Simulation summary

Within LDA, C11b NbSi2 in I4/mmm is found to have an E$_{form}$ of -0.5 eV per atom. As measured, NbSi2 (P6222) has a formation enthalpy of -138.2 kJ/mol, or -0.4774 eV/atom.

Sc$_{2}$InN$_{3}$ in P-3m1 was studied in GGA-PBE, where its bulk modulus K equals 187 GPa.

SrAgSeH in P4/nmm was studied in PET-MAD-S 1.6 (machine-learned potential), where its lowest zone-center optical phonon frequency (negative if imaginary) equals 34.13 1/cm.

HgLi3 in I4/mmm was studied in vdW-DF-cx, where its V/N equals 17 A^3/atom. When HgLi3 (Fm-3m) is measured, the volume is 17.65 Å³/atom (diffraction).

YAlN$_{2}$ in P4/mmm was studied in PW91, where its V/N equals 12 A^3/atom.

Ba$_{2}$HfPbO$_{6}$ in P4/mmm ((001) in-plane biaxial strain of +1.5%, no out-of-plane cell relaxation) was studied in SCAN, where its CBM effective mass equals 0.19 m₀.

Within GGA-PBE, Rb4CuPBr3 in P-6m2 (at 2 GPa) is found to have a unit cell dimension a of 9.580 angstrom, a unit cell dimension c of 4.210 angstrom, a mass density of 3.355 g/cc, a mean nearest-neighbour distance of 3.025 angstrom, a smallest first-neighbour distance of copper of 2.105 angstrom and a maximum distance from Cu to its first-shell neighbors of 2.105 angstrom.

Ca$_{2}$TiNbO$_{6}$ in P4/mmm was studied in SevenNet-0 (machine-learned potential), where its E$_{form}$ equals -2.9 eV per atom.